Relaxed structures from a DFT study of interstitial Cr in Sb2Se3 (Pnma)

They can include metastable forms and reference structures, such as a clean host or a free molecule. Learned potentials proposed many of the starting structures, and made any amorphous part.

A periodic cell (CrSb48Se72, charge +2, atomic moments summing to 3.3 μB), relaxed in r2SCAN+rVV10:
121
Lattice="0 11.9659 11.609 0 11.9659 -11.609 -12.0115 0 11.609" pbc="T T T"
Se -0.631 14.944 -7.275
Se -0.67 10.907 -7.246
Sb -1.763 12.921 -5.352
Sb -1.8 8.922 -5.33
Sb -6.283 10.965 -4.041
Se -2.561 10.946 -3.554
Se -2.549 14.975 -3.585
Se -2.532 6.939 -3.519
Sb -0.373 2.938 -2.093
Sb -0.388 10.945 -1.953
Sb -0.383 14.942 -1.984
Sb -0.383 18.94 -1.968
Sb -0.368 6.919 -1.913
Se -5.334 13.028 -1.716
Se -5.408 9.077 -1.506
Se -5.387 16.965 -1.528
Sb -7.812 13.011 -1.147
Se -1.476 4.895 -0.6
Se -1.574 8.946 -0.607
Se -1.592 12.962 -0.65
Se -1.57 16.951 -0.628
Se -1.546 20.934 -0.624
Sb -7.792 8.962 -0.497
Sb -4.297 7.113 0.381
Sb -4.279 18.991 0.36
Sb -4.404 11.122 0.48
Sb -4.272 15.03 0.482
Se -10.468 10.957 0.656
Se -6.705 7.084 1.414
Cr -8.411 13.145 1.455
Se -6.821 11.083 1.559
Se -6.652 15.076 1.565
Sb -11.752 12.891 2.006
Se -3.488 5.091 2.195
Se -3.594 9.111 2.205
Se -3.502 17.003 2.221
Se -3.5 20.949 2.194
Se -3.507 13.025 2.276
Se -9.518 8.927 3.591
Se -9.389 16.907 3.607
Se -9.594 12.895 3.655
Sb -5.653 5.093 3.757
Sb -5.658 16.99 3.844
Sb -5.644 20.95 3.788
Sb -5.725 9.054 3.862
Sb -5.649 13.036 3.914
Se -0.579 6.91 4.176
Se -0.645 10.951 4.272
Se -0.665 14.94 4.308
Se -0.681 18.902 4.321
Se -4.495 3.071 5.097
Se -4.465 7.073 5.136
Se -4.493 22.968 5.113
Se -4.477 11.006 5.202
Se -4.449 15.032 5.21
Se -4.438 18.998 5.169
Sb -10.292 6.898 5.334
Sb -10.243 18.98 5.32
Sb -10.343 10.792 5.499
Sb -10.307 15.001 5.489
Sb -1.768 4.96 6.23
Sb -1.739 12.946 6.181
Sb -1.764 16.947 6.245
Se -7.505 1.02 6.292
Se -7.546 5.079 6.341
Sb -1.751 8.981 6.27
Se -7.54 20.909 6.349
Se -7.558 9.019 6.442
Se -7.537 13.006 6.423
Se -7.526 16.978 6.44
Se -11.396 4.941 7.31
Se -11.401 8.919 7.316
Se -11.402 12.946 7.33
Se -11.38 16.967 7.267
Sb -6.297 3.053 7.563
Sb -6.354 7.02 7.766
Sb -6.362 11.013 7.791
Sb -6.354 14.978 7.808
Sb -6.336 18.965 7.771
Se -2.534 6.975 8.043
Se -2.52 10.927 8.031
Se -2.543 14.905 8.039
Se -8.585 3.106 9.084
Se -8.589 22.905 9.088
Se -8.537 7.018 9.334
Se -8.548 11.022 9.337
Se -8.544 14.984 9.337
Se -8.54 18.973 9.319
Sb -0.353 10.941 9.616
Se -5.384 9.023 10.091
Se -5.374 13.009 10.104
Se -5.37 17.005 10.098
Se -1.522 12.92 10.966
Sb -7.777 9.026 11.134
Sb -7.761 16.971 11.138
Sb -7.741 5.087 11.159
Sb -7.761 12.994 11.153
Sb -4.269 11.024 12.02
Sb -4.255 15.047 12.019
Se -10.48 6.954 12.25
Se -10.505 10.975 12.195
Se -10.503 14.954 12.197
Se -10.488 18.935 12.223
Se -10.331 2.76 12.303
Se -6.681 6.983 13.02
Se -6.653 11.002 13.086
Se -6.641 15.016 13.085
Sb -11.677 8.972 13.573
Sb -11.686 12.962 13.562
Sb -11.687 16.941 13.558
Sb -11.666 20.909 13.6
Sb -11.552 4.974 13.729
Se -3.473 13.015 13.822
Se -9.476 8.982 15.11
Se -9.505 12.959 15.116
Se -9.514 16.919 15.134
Sb -5.681 13.019 15.313
Sb -10.264 10.957 16.911
Sb -10.283 14.924 16.95
Se -11.356 8.941 18.857
Se -11.386 12.926 18.871

A periodic cell (CrSb24Se36, charge +2, atomic moments summing to 3.3 μB), relaxed in r2SCAN+rVV10 with forces of up to 0.11 eV/Å left:
61
Lattice="0 0 -11.609 0 -11.9659 0 -12.0115 0 0" pbc="T T T"
Sb -4.756 -8.96 -11.548
Sb -4.23 -0.987 -11.158
Sb -4.219 -4.928 -11.139
Se -10.502 -5.048 -10.981
Se -10.481 -1.022 -10.989
Se -10.483 -8.994 -10.898
Cr -2.272 -8.883 -10.494
Se -6.829 -8.944 -10.058
Se -6.61 -5.004 -10.102
Se -6.614 -0.936 -10.102
Sb -11.679 -11.023 -9.612
Sb -11.664 -6.985 -9.571
Sb -11.672 -3.019 -9.649
Se -3.445 -2.963 -9.358
Se -3.34 -10.935 -9.305
Se -3.288 -6.891 -9.245
Se -9.495 -3.01 -8.095
Se -9.496 -10.992 -8.024
Se -9.501 -6.973 -7.995
Sb -5.554 -10.885 -7.787
Sb -5.538 -6.966 -7.792
Sb -5.653 -2.944 -7.809
Se -0.645 -8.971 -7.27
Se -0.654 -4.917 -7.211
Se -0.66 -1.049 -7.249
Se -4.486 -4.903 -6.396
Se -4.477 -0.971 -6.414
Se -4.458 -8.924 -6.337
Sb -10.242 -5.026 -6.293
Sb -10.253 -0.981 -6.331
Sb -10.295 -9.005 -6.163
Sb -1.769 -10.951 -5.359
Sb -1.754 -6.963 -5.369
Sb -1.803 -2.97 -5.284
Se -7.559 -10.994 -5.223
Se -7.568 -6.978 -5.217
Se -7.59 -2.999 -5.21
Se -11.382 -10.986 -4.319
Se -11.375 -6.968 -4.32
Se -11.466 -2.966 -4.024
Sb -6.443 -8.981 -3.854
Sb -6.396 -4.974 -3.901
Sb -6.401 -1.026 -3.894
Se -2.495 -8.969 -3.562
Se -2.554 -5.016 -3.51
Se -2.557 -0.926 -3.494
Se -8.622 -8.969 -2.247
Se -8.548 -4.926 -2.247
Se -8.545 -1.025 -2.242
Sb -0.331 -4.904 -2.067
Sb -0.308 -1.054 -2.101
Sb -0.343 -8.938 -1.994
Se -5.457 -10.993 -1.523
Se -5.462 -6.925 -1.541
Se -5.312 -2.972 -1.448
Se -1.487 -2.958 -0.653
Se -1.642 -7.077 -0.61
Sb -7.888 -11.024 -0.455
Se -1.607 -10.746 -0.52
Sb -7.886 -6.936 -0.47
Sb -7.699 -3.001 -0.387

A periodic cell (CrSb24Se36, charge +2, atomic moments summing to 3.3 μB), relaxed in r2SCAN+rVV10 with forces of up to 0.14 eV/Å left:
61
Lattice="0 0 -11.609 0 -11.9659 0 -12.0115 0 0" pbc="T T T"
Sb -4.133 -9.044 -11.113
Se -10.858 -8.896 -11.078
Sb -4.281 -5.046 -11.106
Sb -4.281 -1.058 -11.136
Se -10.586 -4.935 -10.973
Se -10.556 -0.932 -11.001
Se -6.677 -5.089 -10.056
Se -6.68 -1.046 -10.079
Cr -8.739 -8.846 -9.921
Se -6.34 -9.11 -9.688
Sb -11.756 -2.912 -9.671
Sb -11.837 -10.97 -9.619
Sb -11.924 -6.834 -9.604
Se -3.393 -11.097 -9.299
Se -3.385 -6.987 -9.288
Se -3.498 -3.051 -9.31
Se -9.487 -10.72 -8.312
Se -9.572 -6.974 -8.243
Se -9.535 -2.897 -8.107
Sb -5.553 -11.074 -7.667
Sb -5.574 -7.02 -7.711
Sb -5.636 -3.053 -7.725
Se -0.632 -4.898 -7.366
Se -0.636 -0.861 -7.363
Se -0.695 -8.877 -7.339
Se -4.455 -9.028 -6.337
Sb -10.3 -8.876 -6.334
Se -4.471 -4.966 -6.294
Sb -10.265 -4.85 -6.314
Se -4.448 -1.151 -6.274
Sb -10.328 -1.023 -6.235
Sb -1.755 -10.839 -5.413
Sb -1.732 -6.797 -5.421
Sb -1.782 -2.834 -5.338
Se -7.569 -11.096 -5.169
Se -7.569 -7.085 -5.204
Se -7.624 -3.106 -5.023
Se -11.259 -2.877 -4.452
Se -11.352 -6.88 -4.391
Se -11.387 -10.865 -4.349
Sb -6.415 -9.088 -3.845
Sb -6.368 -5.117 -3.826
Sb -6.386 -1.087 -3.757
Se -2.569 -8.846 -3.647
Se -2.429 -4.813 -3.579
Se -2.483 -0.912 -3.567
Se -8.615 -9.049 -2.275
Sb -0.399 -8.836 -2.208
Se -8.572 -1.046 -2.16
Se -8.563 -5.152 -2.145
Sb -0.303 -4.846 -1.89
Sb -0.338 -0.862 -1.94
Se -5.366 -10.967 -1.378
Se -5.357 -7.138 -1.375
Se -5.392 -3.075 -1.432
Se -1.565 -10.818 -0.712
Se -1.586 -6.821 -0.735
Se -1.572 -2.854 -0.618
Sb -7.781 -7.105 -0.532
Sb -7.789 -11.087 -0.44
Sb -7.714 -3.081 -0.266

A periodic cell (CrSb24Se36, atomic moments summing to 3.3 μB), relaxed in r2SCAN+rVV10 with forces of up to 0.12 eV/Å left:
61
Lattice="0 0 -11.609 0 -11.9659 0 -12.0115 0 0" pbc="T T T"
Sb -4.259 -4.936 -11.106
Sb -4.26 -1.009 -11.097
Se -10.561 -9.013 -10.978
Se -10.493 -5.032 -10.971
Se -10.482 -1.046 -10.969
Se -6.656 -4.962 -10.077
Se -6.657 -1.016 -10.063
Se -6.936 -8.973 -9.917
Sb -11.714 -11.031 -9.608
Sb -11.718 -6.999 -9.589
Sb -11.678 -3.03 -9.637
Cr -4.458 -8.952 -9.461
Se -3.47 -2.982 -9.32
Se -3.381 -11.193 -9.239
Se -3.356 -6.723 -9.248
Se -9.519 -11.013 -8.064
Se -9.524 -6.974 -8.057
Se -9.5 -3.018 -8.076
Sb -5.682 -11.093 -7.757
Sb -5.646 -6.789 -7.763
Sb -5.642 -2.958 -7.68
Se -0.607 -8.983 -7.313
Se -0.626 -4.979 -7.293
Se -0.626 -1.014 -7.309
Se -4.345 -8.943 -6.778
Sb -10.234 -9.006 -6.258
Se -4.472 -4.864 -6.28
Sb -10.262 -1.034 -6.268
Se -4.487 -1.042 -6.28
Sb -10.26 -5.002 -6.248
Sb -1.708 -10.973 -5.386
Sb -1.708 -6.957 -5.383
Sb -1.746 -2.986 -5.309
Se -7.545 -10.957 -5.173
Se -7.525 -7.026 -5.183
Se -7.595 -3.01 -5.162
Se -11.34 -10.976 -4.331
Se -11.342 -6.997 -4.33
Se -11.358 -2.999 -4.301
Sb -6.421 -4.979 -3.794
Sb -6.432 -1.038 -3.797
Sb -6.48 -8.982 -3.698
Se -2.485 -8.975 -3.627
Se -2.461 -4.989 -3.533
Se -2.471 -0.977 -3.537
Se -8.589 -5.031 -2.225
Se -8.589 -0.946 -2.211
Se -8.577 -8.978 -2.118
Sb -0.329 -8.944 -2.001
Sb -0.265 -4.925 -1.972
Sb -0.269 -1.007 -1.997
Se -5.421 -2.985 -1.548
Se -5.442 -10.953 -1.404
Se -5.452 -6.988 -1.437
Se -1.497 -10.965 -0.652
Se -1.507 -6.917 -0.653
Sb -7.835 -2.993 -0.568
Se -1.509 -2.962 -0.637
Sb -3.934 -8.966 -0.485
Sb -7.787 -7.045 -0.166
Sb -7.785 -10.899 -0.148

A periodic cell (CrSb24Se36, charge -4, atomic moments summing to 3.2 μB), relaxed in r2SCAN+rVV10:
61
Lattice="0 0 -11.609 0 -11.9659 0 -12.0115 0 0" pbc="T T T"
Sb -4.201 -9.009 -11.206
Sb -4.349 -5.01 -11.206
Sb -4.292 -1.077 -11.187
Se -10.563 -8.949 -11.022
Se -10.351 -1.004 -10.882
Se -10.454 -4.891 -10.822
Se -6.716 -5.017 -10.117
Se -6.694 -0.977 -10.108
Se -6.61 -8.996 -10.024
Sb -11.756 -10.914 -9.623
Sb -11.776 -7.021 -9.456
Se -3.486 -7.011 -9.377
Sb -11.808 -2.971 -9.41
Se -3.512 -11.004 -9.319
Se -3.566 -2.978 -9.327
Se -9.51 -6.983 -8.173
Se -9.456 -10.921 -8.101
Se -9.484 -2.898 -8.109
Sb -5.744 -10.899 -7.957
Sb -5.719 -7.049 -7.921
Sb -5.834 -2.902 -7.747
Se -0.637 -8.901 -7.454
Se -0.57 -4.922 -7.544
Se -0.65 -0.924 -7.33
Se -4.387 -4.966 -6.635
Se -4.541 -8.963 -6.463
Se -4.533 -0.998 -6.454
Sb -10.151 -0.983 -6.319
Sb -10.341 -8.961 -6.231
Sb -10.295 -5.021 -6.242
Sb -1.785 -2.731 -5.481
Se -7.612 -2.851 -5.339
Se -7.59 -10.987 -5.189
Sb -1.811 -10.93 -5.229
Se -7.489 -6.964 -5.217
Sb -1.925 -6.653 -5.14
Se -11.352 -3.008 -4.556
Se -11.354 -10.877 -4.434
Se -11.404 -6.888 -4.422
Sb -5.259 -5.527 -4.168
Sb -6.313 -1.059 -4.069
Sb -6.37 -8.95 -3.999
Se -2.364 -0.977 -3.621
Se -2.545 -4.666 -3.464
Se -2.791 -9.501 -3.157
Cr -3.219 -7.08 -2.851
Se -8.597 -8.961 -2.326
Se -8.575 -4.966 -2.312
Se -8.502 -1.023 -2.297
Sb -0.45 -9.118 -1.728
Sb -11.419 -4.367 -1.647
Se -5.392 -10.965 -1.479
Se -5.363 -3.015 -1.456
Sb -11.727 -1.426 -1.501
Se -5.341 -7.022 -1.384
Se -1.688 -7.047 -0.818
Sb -8.137 -6.972 -0.559
Sb -7.775 -11.018 -0.509
Sb -7.791 -3.062 -0.506
Se -1.566 -2.949 -0.482
Se -1.514 -11.01 -0.317

A periodic cell (CrSb48Se72, charge -4, atomic moments summing to 3.2 μB), relaxed in r2SCAN+rVV10:
121
Lattice="0 11.9659 11.609 0 11.9659 -11.609 -12.0115 0 11.609" pbc="T T T"
Se -0.667 14.99 -7.37
Se -0.598 10.956 -7.314
Sb -1.704 8.968 -5.303
Sb -1.788 12.954 -5.316
Sb -6.3 11.001 -3.866
Se -2.425 10.92 -3.552
Se -2.443 6.957 -3.523
Se -2.796 14.454 -3.242
Cr -3.266 16.88 -2.85
Se -8.498 11.04 -2.202
Sb -0.211 6.962 -1.928
Sb -0.186 10.913 -1.859
Sb -0.487 14.823 -1.858
Sb -0.241 2.984 -1.673
Se -5.365 8.985 -1.504
Se -5.361 13.024 -1.432
Se -5.294 16.95 -1.245
Se -1.728 16.796 -0.788
Se -1.481 8.941 -0.662
Se -1.522 5.066 -0.607
Sb -7.747 8.979 -0.466
Se -1.503 12.753 -0.469
Se -1.595 21.013 -0.463
Sb -7.723 13.013 -0.401
Sb -4.245 7.007 0.496
Sb -4.26 10.987 0.513
Sb -4.222 15.051 0.488
Sb -4.265 18.924 0.501
Se -10.428 10.948 0.809
Se -6.662 6.938 1.467
Se -6.68 11.004 1.502
Se -6.583 14.95 1.677
Se -6.593 18.961 1.66
Sb -11.775 13.088 2.109
Se -3.461 4.97 2.231
Se -3.537 8.956 2.266
Se -3.424 12.876 2.336
Se -3.409 16.947 2.353
Se -3.455 20.983 2.357
Se -9.461 16.931 3.542
Se -9.482 9.004 3.602
Se -9.493 12.995 3.556
Sb -5.706 4.89 3.674
Sb -5.67 13.064 3.696
Sb -5.621 16.96 3.84
Sb -5.674 20.915 3.774
Se -0.527 7.118 4.035
Sb -5.877 9.045 3.992
Se -0.556 15.003 4.212
Se -0.613 11.059 4.283
Se -0.569 18.931 4.294
Se -4.381 6.944 4.978
Se -4.5 2.991 5.167
Se -4.472 10.903 5.174
Se -4.472 14.938 5.213
Se -4.484 18.984 5.248
Se -4.496 22.986 5.252
Sb -10.231 6.939 5.448
Sb -10.181 11.043 5.359
Sb -10.367 15.078 5.419
Sb -10.279 18.97 5.366
Sb -1.794 9.29 6.136
Se -7.466 5.009 6.341
Se -7.521 9.111 6.271
Sb -1.729 16.912 6.34
Se -7.568 0.979 6.441
Se -7.522 12.953 6.447
Sb -1.731 13.023 6.405
Sb -1.933 5.355 6.458
Se -7.549 16.94 6.468
Se -7.57 20.968 6.499
Se -11.413 17.078 7.212
Se -11.3 4.969 7.255
Se -11.3 8.944 7.288
Se -11.386 12.992 7.258
Sb -5.304 6.471 7.436
Sb -6.267 3.067 7.568
Sb -6.22 10.915 7.567
Sb -6.356 14.937 7.817
Sb -6.344 18.939 7.788
Se -2.351 11.058 8.049
Se -2.568 7.317 8.146
Se -2.45 14.99 8.146
Se -8.421 6.968 9.24
Se -8.514 3.046 9.288
Se -8.428 10.859 9.283
Se -8.538 14.885 9.367
Se -8.528 18.939 9.39
Se -5.3 12.92 10.117
Se -5.377 16.929 10.075
Sb -11.659 19.565 10.083
Sb -11.717 22.506 10.116
Se -5.279 8.919 10.22
Sb -8.16 5.039 10.998
Sb -7.767 8.839 11.035
Sb -7.732 12.824 11.096
Se -1.559 13.145 11.147
Sb -7.709 16.881 11.201
Sb -4.27 10.869 12.05
Sb -4.183 14.832 12.012
Se -10.351 11.058 12.125
Se -10.472 6.998 12.246
Se -10.581 15.009 12.157
Se -10.471 3 12.284
Se -10.433 19.028 12.381
Se -6.618 14.921 13.105
Se -6.62 10.949 13.15
Sb -11.583 12.941 13.519
Sb -11.668 5.053 13.69
Sb -11.62 8.964 13.706
Sb -11.723 16.882 13.783
Se -3.481 12.981 13.899
Sb -11.744 20.98 13.882
Se -9.383 9.071 15.104
Se -9.41 12.979 15.104
Se -9.471 16.992 15.096
Sb -5.678 12.927 15.397
Sb -10.209 10.972 16.956
Sb -10.209 14.884 16.961
Se -11.363 9.006 18.685
Se -11.268 13.03 18.829

A periodic cell (CrSb24Se36, charge -4, atomic moments summing to 3.3 μB), relaxed in r2SCAN+rVV10 with forces of up to 0.14 eV/Å left:
61
Lattice="0 0 -11.609 0 -11.9659 0 -12.0115 0 0" pbc="T T T"
Se -10.265 -4.503 -11.37
Sb -4.374 -9.003 -11.32
Sb -4.256 -5.152 -11.237
Se -10.47 -9.154 -11.083
Sb -4.275 -1.045 -11.073
Se -10.483 -0.877 -11.053
Cr -10.19 -6.785 -10.357
Se -6.731 -9.048 -10.152
Se -6.659 -5.078 -10.132
Se -6.658 -1.056 -10.019
Sb -0.053 -3.304 -9.927
Sb -11.788 -10.996 -9.778
Sb -0.75 -6.165 -9.759
Se -3.498 -10.988 -9.34
Se -3.699 -7.118 -9.346
Se -3.491 -3.063 -9.336
Se -9.534 -10.958 -8.118
Se -9.569 -3.062 -8.108
Se -9.339 -6.936 -7.982
Sb -5.846 -6.993 -7.75
Sb -5.645 -10.958 -7.744
Sb -5.659 -3.014 -7.728
Se -0.646 -8.885 -7.222
Se -0.655 -0.954 -7.236
Se -0.601 -5.013 -7.072
Se -4.447 -5.055 -6.477
Se -4.489 -8.947 -6.403
Sb -10.224 -1.05 -6.384
Se -4.46 -0.998 -6.402
Sb -10.227 -8.99 -6.314
Sb -10.106 -4.97 -6.296
Sb -1.675 -10.879 -5.342
Sb -1.697 -6.949 -5.329
Sb -1.728 -2.841 -5.271
Se -7.516 -11.039 -5.12
Se -7.423 -3.126 -5.133
Se -7.482 -7.083 -5.015
Se -11.306 -10.95 -4.301
Se -11.328 -2.919 -4.277
Se -11.332 -6.989 -4.203
Sb -6.351 -1.083 -3.786
Sb -6.298 -9.047 -3.664
Sb -6.189 -5.138 -3.67
Se -2.445 -8.98 -3.466
Se -2.474 -4.896 -3.545
Se -2.476 -0.923 -3.483
Se -8.438 -5.032 -2.254
Se -8.563 -1.089 -2.286
Se -8.554 -9.042 -2.195
Sb -0.178 -4.903 -2.179
Sb -0.167 -8.966 -2.026
Sb -0.226 -0.905 -1.854
Se -4.975 -7.051 -1.685
Se -5.44 -11.067 -1.461
Se -5.243 -3.054 -1.542
Se -1.406 -6.846 -0.721
Se -1.537 -2.949 -0.674
Se -1.539 -10.938 -0.586
Sb -7.708 -3.08 -0.471
Sb -7.923 -11.034 -0.389
Sb -7.895 -7.047 -0.308

A periodic cell (CrSb48Se72, charge -4, atomic moments summing to 3.3 μB), relaxed in r2SCAN+rVV10:
121
Lattice="0 11.9659 11.609 0 11.9659 -11.609 -12.0115 0 11.609" pbc="T T T"
Se -0.641 14.979 -7.264
Se -0.689 11.005 -7.241
Sb -1.692 12.978 -5.412
Sb -1.754 9.071 -5.273
Sb -6.328 10.977 -3.878
Se -2.499 7.045 -3.512
Se -2.521 11.044 -3.514
Se -2.491 15.018 -3.536
Sb -0.312 18.983 -2.173
Sb -0.295 3.036 -2.09
Sb -0.289 7.03 -2.051
Sb -0.317 10.995 -1.995
Sb -0.276 14.971 -1.935
Se -5.244 8.972 -1.622
Se -5.373 12.922 -1.561
Se -5.385 16.937 -1.488
Se -1.533 17.06 -0.702
Se -1.595 20.966 -0.731
Se -1.393 5.005 -0.624
Se -1.469 9.033 -0.603
Se -1.551 13.02 -0.629
Sb -7.713 8.907 -0.541
Sb -7.808 12.859 -0.513
Sb -4.261 6.894 0.144
Se -10.395 11.236 0.414
Sb -4.347 14.88 0.421
Sb -4.237 10.926 0.453
Sb -4.24 18.896 0.571
Se -6.613 6.944 1.343
Se -6.637 10.946 1.472
Se -6.736 14.883 1.454
Sb -0.053 20.714 1.603
Sb -11.65 12.991 1.807
Sb -0.762 17.911 1.931
Se -3.474 4.989 2.123
Se -3.471 8.969 2.193
Se -3.506 12.956 2.26
Se -3.693 16.822 2.318
Se -3.483 20.935 2.296
Se -9.604 8.954 3.447
Se -9.499 12.936 3.528
Se -9.494 16.956 3.574
Sb -5.628 8.964 3.729
Sb -5.584 5.009 3.755
Sb -5.674 12.93 3.85
Sb -5.872 16.897 3.855
Sb -5.694 20.939 3.9
Se -0.612 7.01 4.294
Se -0.605 10.999 4.308
Se -0.645 15.071 4.335
Se -0.581 18.944 4.528
Se -4.422 3.031 5.141
Se -4.432 6.994 5.123
Se -4.494 18.863 5.111
Sb -10.019 7.022 5.199
Se -4.482 10.936 5.177
Se -4.529 14.944 5.191
Se -4.457 22.957 5.167
Sb -10.268 10.926 5.274
Sb -10.252 14.917 5.339
Sb -10.263 18.969 5.37
Sb -1.734 9.065 6.22
Sb -1.719 13.049 6.245
Sb -1.702 17.01 6.24
Sb -1.749 4.968 6.262
Se -7.512 1.024 6.399
Se -7.469 4.983 6.448
Se -7.529 8.951 6.433
Se -7.459 20.895 6.42
Se -7.541 12.914 6.461
Se -7.554 16.917 6.529
Se -11.346 12.992 7.295
Se -11.349 16.983 7.287
Se -11.394 4.983 7.437
Se -11.385 9.04 7.378
Sb -6.321 2.976 7.827
Sb -6.344 6.971 7.813
Sb -6.35 10.93 7.795
Sb -6.377 14.929 7.884
Sb -6.233 18.854 7.861
Se -2.558 7.041 7.992
Se -2.486 11.003 8.038
Se -2.514 14.915 8.084
Se -8.532 22.899 9.242
Se -8.539 2.992 9.322
Se -8.457 18.927 9.296
Se -8.523 6.985 9.364
Se -8.527 10.942 9.372
Se -8.588 14.92 9.369
Sb -0.274 11.062 9.679
Se -4.937 16.938 9.86
Se -5.394 12.945 10.106
Se -5.359 8.947 10.163
Se -1.54 12.973 10.998
Sb -7.766 4.942 11.163
Sb -7.734 8.972 11.184
Sb -7.805 13.003 11.178
Sb -7.894 16.954 11.238
Se -10.32 19.518 11.715
Sb -4.292 15.038 11.845
Sb -4.246 10.988 12.116
Se -10.483 14.819 12.091
Se -10.417 3.067 12.247
Se -10.434 7.024 12.271
Se -10.482 11.023 12.277
Cr -10.229 17.243 12.746
Se -6.639 14.997 13.03
Se -6.64 10.977 13.144
Se -6.668 6.947 13.155
Sb -11.745 13.042 13.518
Sb -11.654 5.039 13.553
Sb -11.643 9.02 13.627
Se -3.452 12.979 13.83
Se -9.531 13.062 15.122
Se -9.309 17.038 15.12
Se -9.454 9.02 15.174
Sb -5.609 13.009 15.364
Sb -10.227 15.073 16.857
Sb -10.24 11.05 16.953
Se -11.353 9.01 18.888
Se -11.335 13.001 18.884

A periodic cell (CrSb48Se72, charge -3, atomic moments summing to 2.7 μB), relaxed in r2SCAN+rVV10:
121
Lattice="0 11.9659 11.609 0 11.9659 -11.609 -12.0115 0 11.609" pbc="T T T"
Se -0.638 10.958 -7.331
Se -0.676 14.905 -7.243
Sb -1.739 12.835 -5.317
Sb -1.754 8.849 -5.194
Sb -6.324 10.937 -3.852
Se -2.55 14.935 -3.56
Se -2.495 10.866 -3.487
Se -2.421 6.943 -3.433
Se -8.508 10.932 -2.247
Sb -0.346 14.959 -2.024
Sb -0.22 18.943 -1.951
Sb -0.321 10.912 -1.752
Se -5.347 12.939 -1.507
Se -5.339 8.948 -1.444
Se -5.439 16.914 -1.423
Se -1.559 13.004 -0.651
Se -1.521 16.986 -0.696
Se -1.414 20.925 -0.61
Sb -7.729 12.92 -0.48
Se -1.654 4.948 -0.388
Sb -7.757 8.94 -0.449
Se -1.578 9.138 -0.407
Sb -4.263 19.044 0.221
Sb -4.211 10.936 0.405
Sb -4.285 6.946 0.491
Sb -4.213 14.999 0.524
Se -10.452 11.028 0.612
Se -6.635 10.971 1.496
Se -6.664 6.952 1.556
Se -6.606 14.938 1.565
Sb -11.76 12.886 2.002
Se -3.45 20.94 2.17
Se -3.542 4.956 2.324
Se -3.544 8.982 2.293
Se -3.45 12.952 2.274
Se -3.427 16.948 2.251
Se -9.438 9.037 3.499
Se -9.513 12.997 3.53
Se -9.534 16.933 3.631
Sb -5.786 4.919 3.707
Sb -5.802 9.037 3.724
Sb -5.713 13.064 3.659
Sb -5.593 20.935 3.728
Sb -5.596 16.991 3.758
Se -0.583 15.012 4.204
Se -0.557 18.993 4.165
Se -0.659 6.995 4.311
Se -0.641 11.03 4.263
Se -4.556 7.009 5.088
Se -4.478 10.975 5.096
Se -4.444 18.994 5.146
Se -4.591 2.93 5.176
Se -4.522 14.986 5.152
Se -4.466 22.918 5.171
Sb -10.256 6.97 5.346
Sb -10.264 10.874 5.378
Sb -10.284 14.86 5.393
Sb -10.276 19.048 5.366
Sb -1.771 4.988 6.299
Sb -1.731 9.143 6.305
Se -7.577 9.165 6.363
Se -7.6 13.108 6.37
Sb -1.733 13.149 6.358
Se -7.538 17.007 6.406
Sb -1.863 16.987 6.419
Se -7.538 20.924 6.422
Se -7.581 4.965 6.494
Se -11.331 5.039 7.096
Se -11.287 8.923 7.235
Se -11.373 12.91 7.319
Se -11.4 16.951 7.316
Sb -6.144 11.088 7.358
Sb -5.553 6.385 7.549
Sb -6.343 2.935 7.612
Sb -6.336 15.017 7.712
Sb -6.316 18.952 7.753
Se -2.418 7.056 8.038
Se -2.45 11.11 8.075
Se -2.423 15.044 8.134
Cr -6.928 8.598 8.756
Se -8.543 2.949 9.336
Se -8.741 6.904 9.348
Se -8.437 10.823 9.265
Se -8.506 14.941 9.31
Se -8.498 18.942 9.345
Sb -0.271 11.068 9.839
Se -4.786 8.986 9.895
Sb -11.785 3.48 10.114
Sb -11.736 6.437 10.125
Se -5.311 12.981 10.112
Se -5.362 16.955 10.139
Sb -7.883 4.983 11.075
Sb -7.717 12.725 11.091
Se -1.557 12.862 11.127
Sb -7.782 16.842 11.099
Sb -8.038 8.83 11.253
Sb -4.203 10.928 11.859
Sb -4.277 14.877 12.061
Se -10.477 14.964 12.174
Se -10.452 18.976 12.217
Se -10.497 11.013 12.267
Se -10.465 3.056 12.414
Se -10.532 6.887 12.487
Se -6.635 10.875 12.926
Se -6.624 7.032 12.978
Se -6.668 14.923 13.124
Sb -11.802 9.107 13.624
Sb -11.68 13.066 13.624
Sb -11.618 16.963 13.628
Sb -11.649 20.917 13.656
Sb -11.829 4.976 13.927
Se -3.514 12.944 13.864
Se -9.513 8.972 15.141
Se -9.466 12.98 15.09
Se -9.422 16.966 15.081
Sb -5.677 12.889 15.362
Sb -10.28 11.079 16.943
Sb -10.258 15.014 16.941
Se -7.592 12.867 18.036
Se -11.292 13.046 18.819
Se -11.334 9.051 18.865
